First-principles data

Q: What does QSGW give for Zn$_3$MoN$_4$ (No. 31)?
A: The calculated energy gap is 3.8 eV.

Task: estimate the DD-r2SCANH with spin-orbit coupling result for ZnGaPS (No. 160).
Answer: calculated energy gap 3.0 eV

Task: estimate the HSE06 result for AgCdInSe$_3$ (No. 20).
Answer: calculated energy gap 1.1 eV

Q: What does HSE06 give for Tl2HgSnSe4 (I-42m)?
A: The calculated energy gap is 1.1 eV.
In experiments on Tl2HgSnSe4 (I-42m), the band gap is 1.26 eV.

Q: What does r2SCAN+rVV10 give for Ag$_2$CdSnTe$_3$S (No. 8)?
A: The calculated energy gap is 0.2 eV.

Task: estimate the r2SCAN result for Li2Ag6Al (P42/mnm).
Answer: calculated energy gap 0.0 eV

Task: estimate the HSE06 result for Bi$_3$SbSe$_6$ (No. 11).
Answer: calculated energy gap 1.1 eV

Task: estimate the HSE06 result for Al$_2$Se$_3$ (No. 9).
Answer: calculated energy gap 2.9 eV
In the lab, it shows a band gap of 3.1 eV.